When Pt10PbGe [Pmmm] is calculated with DFT-PBEsol, the lowest optical phonon at the zone centre (negative if imaginary) is 35.70 cm⁻¹.
We ran optB88-vdW on trigonal TiSn₂NbSe₈ [P3m1, trigonal] ((0001)-plane biaxial strain: -3%) and found that its density of states within about 0.4 eV of the Fermi level is 0.310 states/eV per atom.
We ran WC on hexagonal ZrTe [P-6m2, hexagonal] and found that its density of states within about 0.2 eV of the Fermi level is 0.167 states/eV per atom.
When 21H-SiC ((0001)-plane biaxial strain: +2%) is calculated with DFT-HSE06, the volume is 10.7 Å³/atom. Experimentally, unstrained SiC (R3m) has a volume of 10.36 Å³/atom (diffraction).
When Sc4PSeS2 [P2/m] (+1% biaxial strain in the (100) plane) is calculated with DFT-r2SCAN, the lattice constant a is 6.437 Å, the lattice constant b is 3.779 Å, the lattice constant c is 6.619 Å, the density is 3.876 g/cm³, the mean distance to the nearest neighbour is 2.625 Å and the shortest distance from Se to its first shell of neighbours is 2.743 Å.
When tetragonal MnCr₃Ga₄ [P4/mmm, tetragonal] is calculated with DFT-PBEsol, the density is 7.740 g/cm³, the mean distance to the nearest neighbour is 2.568 Å, the lattice constant a is 3.000 Å, the lattice constant c is 11.68 Å and the mean distance from the Cr site to its 8 nearest neighbours is 2.587 Å.
When TiCr2Ag9 [P4/mmm] is calculated with DFT-HSE06, the net magnetic moment is 0.98 μB/atom.
When Mo2Co3Ni3 [P-6m2] is calculated with PET-OMat-S (machine-learned potential), the volume is 11.6 Å³/atom.
When trigonal Y₃PSb₂ [P-3m1, trigonal] (+1.5% biaxial strain parallel to (0001), zero out-of-plane strain) is calculated with LAK, the density of states within about 0.2 eV of the Fermi level is 0.115 states/eV per atom.
When rhombohedral BiMoN₂ [R-3m, rhombohedral] is calculated with DFT-r2SCAN, the density of states within about 0.2 eV of the Fermi level is 0.785 states/eV per atom and the mean Fermi velocity is 3.818 10⁵ m/s.
When trigonal Hf₃PtS₈ [P-3m1, trigonal] is calculated with TM, the mean electron effective mass is 0.61 m_e.
We ran MACE-MPA-0 (machine-learned potential) on orthorhombic Cu₂HgGeS₄ [Ama2, orthorhombic] and found that its volume is 20.8 Å³/atom. In the lab, Cu2HgGeS4 (I-42m) shows a volume of 19.84 Å³/atom (diffraction).
When triclinic C₁₂H₁₀P₂Te₂ [P1, triclinic] is calculated with HSE06+D3(BJ), the theoretical smallest direct gap is 1.611 eV.
We ran mBEEF on cubic TiFeNiAl [F-43m, cubic] (remark: doubtful) and found that its largest spin moment on one atom is 1.112 μB.
We ran HSE06+D3 on cubic He [Fm-3m, cubic] and found that its theoretical smallest direct gap is 20.96 eV.
When cubic PtCo₃ [Pm-3m, cubic] is calculated with DFT-r2SCAN, the net magnetic moment is 1.58 μB/atom.